DFT results

formula	symmetry	system	functional	volume [Å³/atom]	measured
CdGa4Se7	C2/c	-	PBEsol	26.0	-
AgCu2Sn4	R-3m	-	LDA	20.5	-
alpha-selenium dioxide	-	-2.4% axial strain in the [100] direction	rev-vdW-DF2	14.6	unstrained SeO2 (P42/mbc): volume 14.58 Å³/atom (139 K, diffraction)
Mg6S5Se	C222	-	PET-OMat-S (machine-learned potential)	23.7	-
HfCrRuAl	F-43m	parallel (FM) spin order	SCAN+rVV10	15.0	-
C20H16Br2	P-1	-0.8% biaxial strain parallel to (001)	rVV10	10.1	unstrained C20H16Br2 (P-1): volume 10.60 Å³/atom (133 K, diffraction)
TaCl3Br	C2/m	-	LDA	23.2	-
Sr2CPNIBr	Pm	-	PBEsol	27.7	-